Computed values

Formula	Symmetry	Case	Theory	Result	expt.
ReIn	P6/mmm, hexagonal	-	DFT-PBEsol	stiffness matrix element C33 273.6 GPa; stiffness matrix element C44 49.70 GPa; νH 0.306; speed of sound (longitudinal, polycrystalline) 4.645 km/s; polycrystalline transverse sound velocity 2.456 km/s; Debye temperature ΘD from the average sound velocity 300.6 K	-
NaAsS2	R-3m	-	vdW-DF-cx	stiffness matrix element C33 74.29 GPa; stiffness matrix element C44 30.89 GPa; νH 0.228; speed of sound (longitudinal, polycrystalline) 5.295 km/s; polycrystalline transverse sound velocity 3.141 km/s; Debye temperature ΘD from the average sound velocity 377.7 K	-
HfPtGa	P63/mmc, hexagonal	-	DFT-PBEsol	stiffness matrix element C33 195.1 GPa; stiffness matrix element C44 45.92 GPa; νH 0.337; speed of sound (longitudinal, polycrystalline) 4.165 km/s; polycrystalline transverse sound velocity 2.066 km/s; Debye temperature ΘD from the average sound velocity 271.1 K	-
TiMo3C2N2	P-3m1	-	DFT-PBEsol	stiffness matrix element C33 759.4 GPa; stiffness matrix element C44 234.6 GPa; νH 0.227; speed of sound (longitudinal, polycrystalline) 8.975 km/s; polycrystalline transverse sound velocity 5.333 km/s; Debye temperature ΘD from the average sound velocity 816.1 K	-
ordered PbGe0.75Sn0.25	P3m1, trigonal	-	DFT (LDA)	stiffness matrix element C33 80.83 GPa; stiffness matrix element C44 17.83 GPa; νH 0.314; speed of sound (longitudinal, polycrystalline) 2.947 km/s; polycrystalline transverse sound velocity 1.534 km/s; Debye temperature ΘD from the average sound velocity 163.2 K	-
HfTiMoAu	P4mm, tetragonal	-	DFT-PBEsol	stiffness matrix element C33 226.6 GPa; stiffness matrix element C44 45.53 GPa; νH 0.362; speed of sound (longitudinal, polycrystalline) 4.330 km/s; polycrystalline transverse sound velocity 2.012 km/s; Debye temperature ΘD from the average sound velocity 261.9 K	-
BaAu3B2	P6/mmm, hexagonal	-	DFT-PBEsol	stiffness matrix element C33 219.2 GPa; stiffness matrix element C44 57.66 GPa; free-carrier plasma energy averaged over all directions 5.497 eV; in-plane Drude plasma frequency 5.138 eV; free-carrier plasma energy in the c direction 6.152 eV; (ρλ)_avg over directions 12.02 10⁻¹⁶ Ω m²	-
CaMg2Sb2	P-3m1, trigonal	P = 8 GPa	DFT-PBEsol	stiffness matrix element C33 102.4 GPa; stiffness matrix element C44 43.52 GPa; νH 0.296; speed of sound (longitudinal, polycrystalline) 5.117 km/s; polycrystalline transverse sound velocity 2.756 km/s; Debye temperature ΘD from the average sound velocity 316.8 K	CaMg2Sb2 (P-3m1) at ambient pressure: longitudinal speed of sound 4.33 km/s (polycrystal), transverse speed of sound 2.716 km/s (polycrystal)
Zr2Cu3In2	R-3m	-	DFT-PBEsol	stiffness matrix element C33 142.2 GPa; stiffness matrix element C44 23.38 GPa; νH 0.380; speed of sound (longitudinal, polycrystalline) 4.226 km/s; polycrystalline transverse sound velocity 1.862 km/s; Debye temperature ΘD from the average sound velocity 238.6 K	-
LaRhF6	R-3, rhombohedral	-	DFT (r2SCAN)	stiffness matrix element C33 49.08 GPa; stiffness matrix element C44 24.40 GPa; νH 0.241; speed of sound (longitudinal, polycrystalline) 2.589 km/s; polycrystalline transverse sound velocity 1.512 km/s; Debye temperature ΘD from the average sound velocity 200.2 K	-
GaAlAsSb	P3m1, trigonal	-	DFT-PBEsol	stiffness matrix element C33 129.2 GPa; stiffness matrix element C44 27.14 GPa; νH 0.264; empirically estimated Vickers hardness 5.181 GPa; speed of sound (longitudinal, polycrystalline) 4.742 km/s; polycrystalline transverse sound velocity 2.687 km/s	-
NaCaLaCl6	P3, trigonal	-	DFT-PBEsol	stiffness matrix element C33 61.31 GPa; stiffness matrix element C44 24.55 GPa; νH 0.303; speed of sound (longitudinal, polycrystalline) 4.500 km/s; polycrystalline transverse sound velocity 2.390 km/s; Debye temperature ΘD from the average sound velocity 280.0 K	-
BeZnGe2Bi4	I-4	-	DFT-PBEsol	stiffness matrix element C33 67.41 GPa; stiffness matrix element C44 27.27 GPa; νH 0.299; speed of sound (longitudinal, polycrystalline) 3.159 km/s; polycrystalline transverse sound velocity 1.693 km/s; Debye temperature ΘD from the average sound velocity 182.4 K	-
Cs2TaOF5	I4mm	-	DFT-PBEsol	stiffness matrix element C33 19.67 GPa; stiffness matrix element C44 4.85 GPa; νH 0.341; speed of sound (longitudinal, polycrystalline) 2.065 km/s; polycrystalline transverse sound velocity 1.014 km/s; Debye temperature ΘD from the average sound velocity 121.9 K	-
Y2MoO6	I-42m	-	DFT-PBEsol	stiffness matrix element C33 215.9 GPa; stiffness matrix element C44 23.79 GPa; νH 0.373; speed of sound (longitudinal, polycrystalline) 6.087 km/s; polycrystalline transverse sound velocity 2.737 km/s; Debye temperature ΘD from the average sound velocity 381.4 K	-
K5PS	P4/mmm, tetragonal	-	DFT-PBEsol	stiffness matrix element C33 27.32 GPa; stiffness matrix element C44 14.16 GPa; νH 0.243; speed of sound (longitudinal, polycrystalline) 4.156 km/s; polycrystalline transverse sound velocity 2.422 km/s; Debye temperature ΘD from the average sound velocity 253.3 K	-